Simulation summary

PBE+D3 run on InBr3 (space group C2/m) finished: E_f = -0.83 eV/atom [lab value: formation enthalpy -428.9 kJ/mol (298 K)]
MACE-MPA-0 (a learned potential that was trained on PBE), at its own relaxed structure and not DFT's run on ErSi2 (space group P6/mmm) finished: E_f = -0.50 eV/atom
HSE run on K3Ta2AsS11 (space group Cc) finished: E_f = -0.92 eV/atom
BEEF-vdW run on Li2In2SiSe6 (space group Cc) finished: E_f = -0.76 eV/atom
r2SCANh run on Pd2ZrGa (space group Fm-3m) finished: E_f = -0.81 eV/atom
r2SCAN0 run on Heusler Ru2HfSn (space group Fm-3m) finished: E_f = -1.00 eV/atom
BLYP run on Cu2CoSnS4 (space group I-42m) finished: E_f = -0.36 eV/atom
PBE0 run on D022 NbAl3 (space group I4/mmm) finished: E_f = -0.56 eV/atom
rVV10 run on O3-LiVO2 finished: E_f = -2.42 eV/atom
revPBE run on rock salt LaN (space group Fm-3m) finished: E_f = -1.16 eV/atom [lab value: formation enthalpy -72 kcal/mol (NaCl type)]
MACE-MPA-0 (a learned potential that was trained on PBE), at its own relaxed structure and not DFT's run on half-Heusler TiPtSn finished: E_f = -0.84 eV/atom
HSE run on NaBrO3 (space group P213) finished: E_f = -0.51 eV/atom [lab value: formation enthalpy -334.1 kJ/mol (298.15 K, National Bureau of Standards evaluation of thermochemical measurements)]
PBE+D3 run on chalcopyrite TlCuSe2 finished: E_f = -0.17 eV/atom [lab value: formation enthalpy -97.2 kJ/mol (298 K, EMF)]
vdW-DF2 run on RbPSe6 (space group Pca21) finished: E_f = -0.33 eV/atom
rev-vdW-DF2 run on B20 FeGe (space group P213) finished: E_f = -0.10 eV/atom
r²SCAN run on rhombohedral Bi2Te3 finished: E_f = -0.27 eV/atom [lab value: formation enthalpy -79 kJ/mol (trigonal)]
revPBE run on alpha-BaZn2As2 finished: E_f = -0.66 eV/atom
HSE06+D3 run on NdAlGe (space group I41md) finished: E_f = -0.85 eV/atom
HSEsol run on hexagonal CuS finished: E_f = -0.28 eV/atom [lab value: formation enthalpy -53 kJ/mol, or -0.275 eV/atom (hexagonal)]
MS2 run on antifluorite Na2S (space group Fm-3m) finished: E_f = -1.19 eV/atom [lab value: formation enthalpy -1.26 eV/atom (298 K)]
r2SCAN+D4 run on V6O13 (space group C2/m) finished: E_f = -2.63 eV/atom [lab value: formation enthalpy -1062 kcal/mol (298 K)]
GGA-PBE run on monoclinic TlGaSe2 (remark: it relaxed far from the starting structure) finished: E_f = -0.58 eV/atom
HSE06+D3 run on corundum-type Ti2O3 (space group R-3c) finished: E_f = -3.08 eV/atom [lab value: formation enthalpy -1535.5 kJ/mol (298 K)]
MS2 run on cubic BaTiO3 (space group Pm-3m) finished: E_f = -3.25 eV/atom [lab value: BaTiO3 (P4mm): formation enthalpy -394.8 kcal/mol]